According to DFT-r2SCAN, Cd1 O2 Sr1 (space group P3121, #152) has a volume per atom of 18 Å3/atom.
At the PET-OMAD-S (machine-learned potential) level, ZnCdMg<sub>2</sub>Te<sub>4</sub> (space group P-4m2) shows a volume per atom of 32 Å3/atom.
At the PET-MAD-S 1.6 (machine-learned potential) level, CaTiF6 (space group Fm-3m) shows a volume per atom of 17 Å3/atom. In experiments on CaTiF6 (R-3m), the volume is 16.99 Å³/atom (diffraction).
At the HSE06+D3(BJ) level, InSeF (space group C2/m) shows a volume per atom of 21 Å3/atom.
At the DFT-r2SCAN level, LiBaSi (space group P6<sub>3</sub>/mmc) shows a volume per atom of 29 Å3/atom.
At the DFT-r2SCAN level, AlAuS<sub>2</sub> (space group I-42d) shows a volume per atom of 21 Å3/atom.
According to DFT (LDA), Zr<sub>2</sub>Mg<sub>3</sub> (space group R-3m) (ε<sub>biax</sub> = +3% in the (0001) plane) has a volume per atom of 23 Å3/atom.
According to DFT (LDA), SrBa<sub>2</sub>SeO<sub>6</sub> (space group Fm-3m) has a volume per atom of 14 Å3/atom.
According to mBEEF, CsCaAs (space group P4/nmm) has a volume per atom of 38 Å3/atom.
According to r2SCAN+rVV10+SOC, Ca2CuZn6 (space group P-3m1) has a volume per atom of 18 Å3/atom.
At the MACE-MPA-0 (machine-learned potential) level, FeV<sub>2</sub> (space group P-3m1) (2.5 GPa) shows a volume per atom of 12 Å3/atom.
According to HSE06+D3(BJ), TaWS2Se2 (space group P3m1) (+3% biaxial strain in the (0001) plane) has a volume per atom of 20 Å3/atom.
According to vdW-DF-cx+U, WMoZrO<sub>8</sub> (space group P3m1) has a volume per atom of 16 Å3/atom.
According to r2SCAN+D3(BJ)-ATM, CaGe2O5 (space group P-1) has a volume per atom of 11 Å3/atom. When it is measured, the volume is 11.35 Å³/atom (diffraction).
According to MACE-MPA-0 (machine-learned potential), SnPbGe2Si2 (space group P-1) has a volume per atom of 26 Å3/atom.
At the DFT-PBEsol level, YSeO (space group Cmce) shows a volume per atom of 18 Å3/atom.
At the DFT-HSE06 level, La2O2ClBr (space group P4mm) shows a volume per atom of 21 Å3/atom.
According to DFT-HSE06, Al6P2AsSb3 (space group P3m1) has a volume per atom of 25 Å3/atom.
At the PET-OMAD-S (machine-learned potential) level, Ga<sub>3</sub>AlP<sub>3</sub>As (space group Pm) shows a volume per atom of 21 Å3/atom.
At the DFT-HSE06 level, T′-lanthanum cuprate (space group I4/mmm) (ε<sub>biax</sub> = -1.5% in the (100) plane) shows a volume per atom of 14 Å3/atom. Experimentally, unstrained La2CuO4 (Cmce) has a volume of 13.58 Å³/atom (diffraction).
According to DFT-r2SCAN, ZnHgPb<sub>4</sub>Te<sub>6</sub> (space group P3m1) has a volume per atom of 41 Å3/atom.
At the DFT-HSE06 level, Zr<sub>2</sub>Rh (space group I4/mcm) shows a volume per atom of 20 Å3/atom.
According to HISS+SOC, GaRh<sub>2</sub>B<sub>2</sub> (space group I4/mmm) has a volume per atom of 11 Å3/atom.
According to DFT-r2SCAN, TaHf<sub>3</sub>As (space group Pm-3m) has a volume per atom of 23 Å3/atom.